In the lab, TeSeO4 (P1) shows a volume of 15.14 Å³/atom (diffraction). TeSeO4 in Ima2 was studied in r2SCAN meta-GGA, where its volume equals 15.7 Å³ per atom.
Within r²SCAN+rVV10, Cu2SnO5 in C2/c, monoclinic is found to have a magnetic moment of 0.00 μB per atom.
Within r²SCAN+rVV10, YNbPd2Se5 in Amm2, orthorhombic is found to have a calculated band gap of 0.00 eV.
CoFe3In4O12 in P63/mmc, hexagonal was studied in r²SCAN+U, where its bulk modulus equals 187 GPa.
AlGe2N3 in Pnma was studied in r2SCAN meta-GGA, where its calculated least direct gap equals 0.81 eV.
NiFe2Cl6 in P2/m was studied in r²SCAN+U+rVV10, where its largest atomic moment equals 3.51 μB, its magnetisation equals 0.00 T and its lead of parallel spins over the best other order equals -16 meV per magnetic atom.
Within r²SCAN+rVV10, FeInSe3 in P3m1 is found to have a largest atomic moment of 3.44 μB, a magnetisation of 0.00 T and a lead of parallel spins over the best other order of -362.2 meV per magnetic atom.
RbNdNb2O6 in P1, triclinic (non-spin-polarized) was studied in r2SCAN meta-GGA, where its formation energy equals -2.88 eV per atom.